Calculations on hexagonal Cr₃Mo₅Ta₂Hf₂ (No. 194) with DFT-PBE yield a unit-cell edge length a of 5.195 Å and a unit-cell edge length c of 16.85 Å.
With PET-MAD-S 1.6 (machine-learned potential), we obtain for rhombohedral NbYCS (No. 160) (under an applied pressure of 1.5 GPa) a volume of 15.7 A^3/atom.
Calculations on Fe3SSe2 (P3m1) with DFT-PBE yield a volume of 20.0 A^3/atom.
With GFN1-xTB (tight binding), we obtain for orthorhombic ordered Si₀.₁₂₅Ge₀.₈₇₅ (No. 25) (under biaxial strain of +2% in the (100) plane) a volume of 24.7 A^3/atom.
With DFT-PBE, we obtain for a nanosheet of GaSbSTe₂ (remark: doubtful) an electron affinity χ of 5.49 eV.
Calculations on trigonal ScBN₂ (No. 156) with PET-OMat-S (machine-learned potential) yield a volume of 10.1 A^3/atom.
With PBE+U, we obtain for Ca3VRhO6 (R-3c) a unit-cell edge length a of 9.287 Å and a unit-cell edge length c of 10.79 Å.
With DFT (r2SCAN), we obtain for trigonal ordered Ge₀.₇₅Si₀.₂₅ (No. 156) (uniaxially strained by +3.6% along [11-20]) a volume of 22.6 A^3/atom.
Calculations on rhombohedral ordered Ga₀.₇₅Al₀.₂₅As (No. 160) with PET-OMAD-S (machine-learned potential) yield an E_form of -0.34 eV per atom.
Calculations on cubic ordered Ba₀.₅Sr₀.₅In₃ (No. 225) (cell parameters taken from BaSrPb₆) with DFT (r2SCAN) (remark: doubtful) yield a D(E) averaged from about 0.2 eV below to about 0.2 eV above EF of 0.570 states/eV per atom.
With revPBE, we obtain for tetragonal SnTiSr₂O₆ (No. 127) (remark: doubtful: it includes the strain energy of another functional's geometry) a total-energy difference E − E(ordered I4/m) of -1.812 meV per atom.
Calculations on wurtzite GaN (P63mc) with DFT-PBE yield a CBM effective mass of 0.16 m_0. When it is measured, the electron mass is 0.2 m_e (wurtzite).
Calculations on orthorhombic ordered Sn₀.₅Ge₀.₅S (No. 31) (under an applied pressure of 8 GPa) with rVV10 yield a volume of 20.5 A^3/atom.
Calculations on α-Si₃N₄ (No. 159) (under biaxial strain of -1% in the (11-20) plane) with HSE06+D4 yield a calculated bandgap of 5.99 eV. Experiment gives unstrained Si3N4 (P31c) an optical gap of 5.6 eV (powder, diffuse reflectance edge).
With rev-vdW-DF2, we obtain for monoclinic ZrSe₃ (No. 11) (remark: doubtful: the gap is so narrow that the bands may be crossed or inverted) a calculated lowest direct band-gap energy E_dir of 0.432 eV.
With PET-OMat-S (machine-learned potential), we obtain for monoclinic Ni₄Pt₃RuSi₈ (No. 6) (remark: without LO-TO splitting) a highest-frequency Γ mode without LO–TO splitting of 466 cm^-1.
Calculations on cubic YP (No. 225) with MACE-MPA-0 (machine-learned potential) yield an isotropic shear modulus μ (Hill approximation) of 62.25 GPa, a VRH Young's modulus of 152.8 GPa, an elastic stiffness coefficient c11 of 215.4 GPa, an elastic stiffness coefficient c12 of 32.49 GPa, an elastic stiffness coefficient c44 of 47.90 GPa and a Voigt-Reuss-Hill Poisson ratio ν_VRH of 0.228.
With DFT-PBEsol, we obtain for trigonal ordered Ga₀.₅Al₀.₅As (No. 156) a mass per unit volume of 4.484 g cm⁻³, a nearest-neighbor distance averaged over all atoms of 2.453 Å, a unit-cell edge length a of 4.000 Å, a unit-cell edge length c of 6.587 Å and a mean As-site bond distance (CN = 4) of 2.457 Å.
Calculations on orthorhombic HfLaNO₂ (No. 51) (under an applied pressure of 9 GPa) with PBE0@PBE yield a calculated lowest direct band-gap energy E_dir of 3.202 eV. Experiment gives HfLaNO2 (Pnma) at ambient pressure a band gap of 3.35 eV.
Calculations on B2 AlIr with DFT-PBEsol (remark: doubtful) yield a D(E) averaged from about 0.2 eV below to about 0.2 eV above EF of 0.236 states/eV per atom.
With MACE-MPA-0 (machine-learned potential), we obtain for tetragonal ordered Ba₀.₅Ca₀.₅RuO₃ (No. 123) a lowest zone-centre optic mode frequency (negative when imaginary) of -98.84 cm^-1.
With DFT-PBE, we obtain for rock-salt NaBr (under an applied pressure of 4 GPa) a mean electronic dielectric constant ε∞ of 2.999, an orientationally averaged refractive index in the long-wavelength limit of 1.732 and a Δn (ne − no) of 0.000. In the lab, NaBr (Fm-3m) at ambient pressure shows a refractive index of 1.616 (at 2000 nm). In the lab, NaBr (NaCl structure, Fm-3m) at ambient pressure shows an electronic permittivity of 2.62 (square of refractive index).
Calculations on hexagonal ordered Na₀.₅Li₀.₅BaAs (No. 189) (under biaxial strain of +3% in the (10-10) plane) with HSE06@PBE yield a calculated lowest direct band-gap energy E_dir of 1.460 eV.
Calculations on monoclinic ordered Sn₀.₅Si₀.₅O₂ (No. 9) with MACE-MPA-0+D3(BJ) (machine-learned potential) yield an E_form of -2.21 eV per atom.